First-principles data

1. HfSe2SnTe2, two-dimensional crystal, biaxial in-plane strain ε = +0.5%: DFT-PBE electronic density of states near the Fermi level (within about 0.2 eV) 0.253 states/eV per atom, total energy per atom referenced to zero strain 0.453 meV/atom, mean in-plane stress (σxx + σyy)/2 (negative in compression) 0.305 N/m
2. Sn2HfRuO6 (space group C2/m): DFT-PBEsol volume per atom 12.6 Å^3/atom
3. γ-HMnO2, strained +0.75% in shear between [100] and [010]: DFT (r2SCAN) hole conductivity effective mass (directional harmonic mean) 2.863 m_0, maximum site-projected spin moment 3.680 μB, total energy per atom referenced to zero strain 0.116 meV/atom, stress in shear 0.516 GPa
4. SnTaS4 (space group P3m1): r²SCAN+D3(BJ) volume per atom 21.3 Å^3/atom
5. Bi3Sr5 (space group P63/mcm, #193), uniaxially strained by +1.5% along [11-20], zero transverse strain: DFT-PBEsol electronic density of states near the Fermi level (within about 0.4 eV) 0.333 states/eV per atom, total energy per atom referenced to zero strain 1.774 meV/atom, axial stress under uniaxial loading (tensile positive) 1.041 GPa
6. Ag3K2Na3Se4 (space group Cm, #8), under biaxial strain of +2% in the (001) plane: DFT-PBE CBM effective mass 0.25 m_0
7. ordered In0.5Ga0.5Se, two-dimensional crystal, uniaxial strain of +3.2% parallel to the shortest primitive vector, no Poisson relaxation: HSE06@PBE conduction band minimum below the vacuum level 4.09 eV
8. Si6TaTiV (space group P2, #3), under biaxial strain of -2% in the (001) plane: SCAN electronic density of states near the Fermi level (within about 0.2 eV) 0.255 states/eV per atom, total energy per atom referenced to zero strain 16.76 meV/atom, mean in-plane normal stress in the tension-positive convention -9.849 GPa
9. ordered Ge1.5Si1.5N4 (space group C2, #5): GLLB-SC CBM effective mass 0.35 m_0
10. Er3O16V4Y (space group C222, #21): PBE+U formation energy per atom -3.21 eV/atom
11. ordered InGa0.5Al0.5O3 (space group P-6m2, #187): DFT-PBE unit cell dimension a 3.329 Å, cell length c 12.12 Å, crystal density 6.028 g/cm³, mean NN distance 1.985 Å
12. AgAuTe (space group Cmcm, #63): PW91 computed band gap Eg 0.00 eV
13. MgAl2O4 spinel (space group Fd-3m), -1.5% biaxial strain in the (001) plane, other dimensions held: DFT-PBEsol (remark: without LO-TO splitting) highest phonon wavenumber at q = 0 (without LO–TO splitting) 773 cm^-1; vs measured: unstrained MgAl2O4 (cubic spinel, Fd-3m): highest zone-centre phonon 768 cm⁻¹ (single crystal, confocal Raman)
14. CrInO3 (space group R3c, #161): MACE-MPA-0 (machine-learned potential) (remark: without LO-TO splitting) highest phonon wavenumber at q = 0 (without LO–TO splitting) 666 cm^-1
15. O6RuSr2Zr (space group I4/m, #87): DFT-PBE electronic density of states near the Fermi level (within about 0.2 eV) 0.272 states/eV per atom, spin polarisation of the electronic states near the Fermi level -99.11 %, maximum site-projected spin moment 1.093 μB
16. AuCuSn2 (space group P3m1, #156), -1% uniaxial deformation along [0001]: PET-OMat-S (machine-learned potential) total energy per atom referenced to zero strain 0.669 meV/atom, axial stress under uniaxial loading (tensile positive) -1.013 GPa